How well do first-principles methods describe K3(CO3)F (R-3c)?

Volume: calculated: r2SCAN 16 Å³/atom; MACE-MPA-0 (machine-learned potential) 17.12 Å³/atom; PBE0 16.53 Å³/atom; PBE 16.97 Å³/atom | measured: 16.27 Å³/atom (diffraction)
Lattice constant c: calculated: PBE 16.41 Å | measured: 16.392 Å (diffraction)
Lattice constant a: calculated: PBE 7.57 Å | measured: 7.418 Å (diffraction)